Computed values

Br2HK (P6_3/mmc), neutral hydrogen vacancy (VH), 32-site supercell / GGA-PBEsol / net spin moment of the cell: 1 μB / largest spin moment on one atom: 0.404 μB
delta-TiH2 (Fm-3m), (111) surface, 7.6 Å film / r²SCAN (remark: doubtful: the average over energy may be far from the value at the Fermi level itself, and can even change the other way) / density of states within about 0.2 eV of the Fermi level: 0.635 states/eV per atom
InP (P42/mnm), (100) surface, 14.3 Å film / PET-OMat-S (machine-learned potential) / surface energy: 0.38 J/m2 [lab value: InP (F-43m): surface energy 0.86 J/m² (single crystal, (110) face, indentation bend fracture)]
As2CsS7V (C2) / GGA-PBEsol / formation energy: -0.44 eV/atom
CdLi8N4Zn (P2/m) / DD-r2SCANH / computed band gap: 2.01 eV
Cu2GeHgS3Se (Cm), tellurium replacing selenium (TeSe), 1 in every 4 substituted / HSE06 / computed widest gap near the Fermi level: 0.977 eV / computed gap between filled and empty levels: 0.977 eV
cubic perovskite BaRuO3 (Pm-3m) / optB88-vdW / magnetic moment: 0.28 μB/atom [lab value: saturation moment per atom 0.16 μB (3C cubic perovskite)]
B8MgTa3 (P6/mmm), neutral interstitial hydrogen (H_i), 48-site supercell / HSE06 / density of states within about 0.4 eV of the Fermi level: 0.182 states/eV per atom
AlGa7N5P3 (P3m1), arsenic replacing nitrogen (AsN) (site 5 of 5), 1 in every 15 substituted / r2SCAN+D3(BJ) / substitution energy: 1.62 eV
O8SiTi3 (Cm) / r²SCAN / lattice constant a: 11.94 Å / lattice constant b: 3.654 Å / lattice constant c: 6.414 Å
CoNi4(110) surface (I4/m), 11.6 Å thick film / HSE06 / work function: 4.03 eV
tavorite-type CoFLiO4S, iron replacing cobalt (FeCo) (site 1 of 2), 1 in every 4 substituted / AM05 / net spin moment of the cell: 13 μB / largest spin moment on one atom: 3.738 μB
Ag2Br4Hg (I-4) / r²SCAN / hole mass (harmonic mean over directions): 0.794 m_e / shear modulus (Hill average): 3.13 GPa / Young's modulus (Hill average): 8.73 GPa / elastic constant C11: 16.98 GPa / elastic constant C12: 14.36 GPa / elastic constant C13: 12.18 GPa
CaMg2P2O8 (P-3), (10-11) surface, 11.5 Å film / BEEF-vdW / computed smallest direct gap: 4.376 eV
Ge5SeSnTe5 (Pm), gallium replacing tin (GaSn), 1 in every 4 substituted / HSE06 (remark: doubtful: it includes the strain energy of another functional's geometry) / substitution energy: 0.16 eV
AsMgSe3 (R-3) / rev-vdW-DF2 / electron effective mass: 0.56 m_e
WVO4 (I41md) / HSE06 / computed band gap: 0.00 eV
tetragonal LaVO4 (I41/amd), Ta substituting for La, 1 in 6 / LDA (remark: doubtful: it includes the strain energy of another functional's geometry) / substitution energy: 5.39 eV
ZrNi4P2 (P42/mnm) / LDA / density of states within about 0.4 eV of the Fermi level: 0.712 states/eV per atom
ordered AlP0.6As0.4, (010)-oriented film, ~8 Å thick ({110} of the parent cubic lattice), outermost As replaced by N / HSE06 / ionization potential: 5.69 eV
Ta4ZnGaC2 (P-6m2), Ge substituting for Ga, 1 in 4 / PET-OMAD-S (machine-learned potential) / substitution energy: 0.08 eV
RbScTe2 (P63/mmc), neutral Sc vacancy, 32-atom cell / TM (remark: doubtful: the moment doesn't fit the electron count, so bands are partly filled on this k-mesh) / net spin moment of the cell: 1.151 μB / largest spin moment on one atom: 0.099 μB
BNi6Y2(111) surface (Fm-3m), 4.5 Å thick film / r2SCAN+rVV10 / work function: 3.31 eV
CFe2Ge2ScY (Cm) / GGA-PBEsol / lattice constant a: 10.37 Å / lattice constant b: 3.860 Å / lattice constant c: 6.573 Å / density: 6.456 g/cm³ / mean distance to the nearest neighbour: 2.121 Å / β of the conventional cell: 128.0 °